Calculated properties

| formula | symmetry | case | theory | remark | result | measured |
|---|---|---|---|---|---|---|
| Ti6HfAl | P-6m2, hexagonal | - | mBEEF | - | mean density of states in a window of roughly ±0.2 eV centred on E_F 0.817 states/eV per atom | - |
| LiCuGa2Se2S2 | C2 | -2.4% biaxial strain in the (010) plane | GLLB-SC | - | theoretical electronic band gap 2.7 eV | - |
| In2GaAlSe4 | C2 | - | DFT (PBEsol) | - | static relative permittivity 26 | - |
| CNH6F | R3m, rhombohedral | ε_biax = +1.5% in the (0001) plane, all other strains zero | HSE06+D3 | - | lowest optical phonon frequency at Γ (imaginary shown as negative) 129.7 1/cm | - |
| CsYS2O8 | P-3m1 | - | DFT (PBEsol) | - | E_f -2.2 eV/atom | - |
| CaFe2Si2 | I4/mmm, tetragonal | -2% axial strain in the [100] direction | TPSS | - | mean density of states in a window of roughly ±0.2 eV centred on E_F 0.704 states/eV per atom; DOS spin polarization near E_F -40.37 %; maximum atom-resolved spin moment 1.651 μ_B | - |
| Sn4SSe3 | R-3m | -3.6% uniaxial strain along [1-100], other dimensions held | r2SCAN meta-GGA | - | lowest optical phonon frequency at Γ (imaginary shown as negative) -42.25 1/cm | - |
| Mg3Cu2Sn | P4/mmm | - | DFT (PBEsol) | - | theoretical electronic band gap 0.0 eV | - |
| Rb2PdH6 | Fm-3m | -0.8% uniaxial strain along [110] | HSE06 hybrid DFT | - | theoretical electronic band gap 4.5 eV | - |
| WV3N4 | P3m1, trigonal | - | DFT (PBEsol) | - | density ρ 7.603 g cm⁻³; mean nearest-neighbour distance 1.873 angstrom; unit-cell parameter a 2.984 angstrom; cell parameter along the c axis 11.12 angstrom; ⟨d_NN⟩ (V site, 4-fold coordination) 1.892 angstrom | - |
| Cs2InGaSe4 | C2, monoclinic | - | DFT (PBEsol) | - | hole effective mass m_h* harmonically averaged over directions 1.173 m_0; Hill-averaged shear modulus G_H 6.12 GPa; Hill Young's modulus E_H 15.81 GPa; ω_max(Γ) of the simulation cell 259.2 1/cm; mixing enthalpy with respect to C2/c CsInSe2 and C2/c CsGaSe2 4.483 meV per atom; isotropic Poisson ratio (VRH) 0.291 | - |
| PdAuSb2 | P-3m1, trigonal | - | r2SCAN meta-GGA | - | mean density of states in a window of roughly ±0.2 eV centred on E_F 0.380 states/eV per atom; mean Fermi velocity ⟨v_F⟩ 7.758 10⁵ m/s; direction-averaged Drude plasma frequency 6.327 eV; intraband plasma energy for polarisation parallel to the basal plane 6.643 eV; free-carrier plasma energy in the c direction 5.642 eV; orientation-averaged ρλ product 12.17 10⁻¹⁶ Ω m² | - |
| FeCu2In4 | I4/mmm, tetragonal | - | DFT (PBEsol) | not the ground state | net magnetic moment μ 0.2 μB/atom | - |
| HfPtGa | P-6m2, hexagonal | - | PET-OMAD-S (machine-learned potential) | without LO-TO splitting | highest Γ-point phonon frequency 228 1/cm | - |
| P2Te5 | C2/m | - | r2SCAN+D3(BJ) | - | cell volume per atom 29 Å³ per atom | - |
| Sr4Au2N | I4/mmm, tetragonal | - | DFT (PBEsol) | - | cell volume per atom 29 Å³ per atom | - |
| NiCu3Ag | Cm | - | DFT (PBEsol) | - | polycrystalline longitudinal elastic wave velocity v_l 4.895 km/s; v_t (polycrystal) 2.279 km/s; θ_D^el 332.0 K | - |
| YScAlN3 | P3m1, trigonal | -2% axial strain in the [0001] direction | DFT (PBEsol) | - | lowest optical phonon frequency at Γ (imaginary shown as negative) 155.6 1/cm; average κ_L at 300 K 9.268 W m-1 K-1; lattice thermal conductivity κ_⊥ (normal to c) at 300 K 9.463 W m-1 K-1; phonon thermal conductivity along the c-axis at 300 K 8.879 W m-1 K-1; isotopically pure lattice thermal conductivity κ_pure at 300 K, averaged over x, y and z 9.269 W m-1 K-1 | - |
| In2Al5As4P3 | R3m, rhombohedral | - | DFT (PBEsol) | - | cell volume per atom 23 Å³ per atom | - |
| In2Ga2As3Sb | P3m1, trigonal | -0.8% axial strain in the [1-100] direction | r2SCAN meta-GGA | - | strain-induced change in total energy 0.346 meV per atom; uniaxial stress (tension positive) -0.585 GPa | - |
| Ti2Co3NiAl6 | I4mm, tetragonal | at 1.5 GPa | r2SCAN meta-GGA | - | cell volume per atom 13 Å³ per atom | - |
| In5AsP2SO2 | Pmm2, orthorhombic | - | DFT (PBEsol) | - | theoretical electronic band gap 0.0 eV | - |
| ZrCu2Sn | Fm-3m | - | DFT (PBEsol) | - | lowest optical phonon frequency at Γ (imaginary shown as negative) 128.9 1/cm | - |
| CaCo2Si2 | I4/mmm, tetragonal | +3% axial strain in the [110] direction | DFT-LDA | - | mean density of states in a window of roughly ±0.2 eV centred on E_F 0.551 states/eV per atom; strain-induced change in total energy 9.506 meV per atom; uniaxial stress (tension positive) 6.665 GPa | - |
| KBaBiI6 | P312, trigonal | - | r2SCAN+SOC | - | E_f -1.4 eV/atom | - |
| tetragonal zircon BiVO4 | - | under biaxial strain of -0.8% in the (001) plane | HISS | - | theoretical electronic band gap 4.1 eV | - |
| HfCl2 | R3m, rhombohedral | - | HSE06+D3 | - | cell volume per atom 21 Å³ per atom | - |
| Mg3HfZrTiN6 | C2, monoclinic | - | r2SCAN meta-GGA | - | theoretical electronic band gap 1.1 eV | - |
| Ta2Zr3 | Fmmm, orthorhombic | - | MACE-MPA-0 (machine-learned potential) | - | cell volume per atom 21 Å³ per atom | - |
| AuZn5 | P-62m, hexagonal | - | r2SCAN meta-GGA | - | unit-cell parameter a 4.787 angstrom; cell parameter along the c axis 4.386 angstrom; density ρ 9.996 g cm⁻³; mean nearest-neighbour distance 2.706 angstrom; d_min(Au–first shell) 2.735 angstrom; distance from Au to its farthest first-shell neighbor 2.764 angstrom | - |
| KAuTe | P6_3/mmc, hexagonal | - | DFT (PBEsol) | - | density ρ 6.557 g cm⁻³; mean nearest-neighbour distance 3.008 angstrom; unit-cell parameter a 4.666 angstrom; ⟨d_NN⟩ (Au site, 3-fold coordination) 2.694 angstrom | a = 4.646, c = 9.744 Å (diffraction) |
| MgInCu | P4/nmm, tetragonal | - | rVV10 | doubtful: it includes the strain energy of another functional's geometry | E_f 0.0 eV/atom | - |